crystal & symmetry & system & experimental value & method & remark & result \\
\hline
YMn2Sn2 & #69 & - & - & r²SCAN & - & electronic DOS in a window of about ±0.4 eV centered on the Fermi energy 0.469 states/eV per atom; spin polarization around the Fermi energy -48.20 %; maximum local spin moment 4.060 Bohr magnetons \\
Ba2CdO3 & #71 & - & - & r²SCAN & - & enthalpy of formation -2.2 eV per atom \\
KLiBe2As2 & #164 & - & - & GGA-PBEsol & - & frequency of the lowest Γ-point optical mode (negative values denote imaginary frequencies) 80.91 cm⁻¹; relative permittivity εr (electronic contribution, averaged over directions) 8.568; directionally averaged long-wavelength refractive index 2.927 \\
monoclinic hafnium oxide & - & at p = 2 GPa & HfO2 (monoclinic, P21/c) at ambient pressure: thermal conductivity 1.14 W/(m K) & GGA-PBEsol & - & frequency of the lowest Γ-point optical mode (negative values denote imaginary frequencies) 123.9 cm⁻¹; lattice thermal conductivity at 300 K, averaged over x, y and z 13.32 W m-1 K-1; average lattice thermal conductivity of the isotopically pure crystal at 300 K 13.38 W m-1 K-1 \\
RbNa2CuSe2 & #107 & - & - & GGA-PBEsol & doubtful & hole effective mass mh* harmonically averaged over directions 1.277 m0 \\
Sc4GaN5 & R-3m & - & - & GGA-PBEsol & - & bulk modulus B 215 GPa \\
In2Ga3BN6 & #25 & - & - & GGA-PBEsol & - & frequency of the lowest Γ-point optical mode (negative values denote imaginary frequencies) -244.5 cm⁻¹ \\
CdAlSiN3 & #4 & under biaxial strain of +3% in the (100) plane & - & GGA-PBEsol & - & frequency of the lowest Γ-point optical mode (negative values denote imaginary frequencies) 105.8 cm⁻¹ \\
Ti4InSnC2 & #187 & - & - & OFR2 & doubtful: it includes the strain energy of another functional's geometry & enthalpy of formation -0.8 eV per atom \\
Y2SiSe & P4/mmm & - & - & HSE & - & Debye temperature from elastic constants 357.5 K \\
AgNCO & #11 & under uniaxial strain of -3% in the [100] direction & unstrained AgNCO (P21/m): volume 14.89 Å³/atom (diffraction) & HSE06+D3 & - & V/N 16 Å3/atom \\
NiSe6I2 & #2 & - & - & rVV10 & - & enthalpy of formation -0.1 eV per atom \\
Hf2O & #164 & - & - & PET-OMAD-S (machine-learned potential) & - & bulk modulus B 166 GPa \\
vanadium diantimonide (VSb2) & #140 & under biaxial strain of -3% in the (110) plane & unstrained VSb2 (CuAl2 type (C16), I4/mcm): a = 6.54, c = 5.62 Å & r²SCAN & - & a-axis lattice constant 6.525 Å; unit-cell parameter c 5.409 Å; mass per unit volume 8.502 g/cm^3; nearest-neighbor distance averaged over all atoms 2.773 Å; minimum first-shell distance around V 2.705 Å; longest V bond length in the first coordination shell 2.845 Å \\
Ac2PH2Br & #164 & - & - & PET-MAD-S 1.6 (machine-learned potential) & - & V/N 22 Å3/atom \\
RbAg2RhF6 & #148 & - & - & r²SCAN & - & static dielectric constant κ 6 \\
SrIrZn2 & R3m & - & - & PET-OMat-S (machine-learned potential) & - & enthalpy of formation -0.3 eV per atom \\
RhCu2 & #164 & - & - & r²SCAN & - & a-axis lattice constant 2.619 Å; unit-cell parameter c 6.270 Å; mass per unit volume 10.26 g/cm^3; nearest-neighbor distance averaged over all atoms 2.542 Å \\
Na2GeTeO6 & #148 & - & - & WC & - & computed min. direct gap 1.195 eV \\
Mn5S2Te3 & #160 & with the lattice vectors of Zn5S2Te3 & - & r²SCAN & - & electronic DOS in a window of about ±0.2 eV centered on the Fermi energy 0.297 states/eV per atom; spin polarization around the Fermi energy -61.53 %; maximum local spin moment 4.482 Bohr magnetons \\
Li2TiF6 & P-31m & - & - & GGA-PBEsol & - & static dielectric constant κ 11 \\
Cs4Cu4Te3Se & #8 & under uniaxial strain of -1.5% in the [100] direction & - & GW (G₀W₀@PBEsol) & - & computed bandgap 2.5 eV \\
KLu2NbO6 & #146 & - & - & r2SCAN+D3(BJ) & - & relative permittivity εr (electronic contribution, averaged over directions) 3.934; directionally averaged long-wavelength refractive index 1.983; refractive index difference ne − no -0.054 \\
ZrSn3S8 & #166 & - & - & r2SCAN+D3(BJ) & - & frequency of the lowest Γ-point optical mode (negative values denote imaginary frequencies) 13.66 cm⁻¹ \\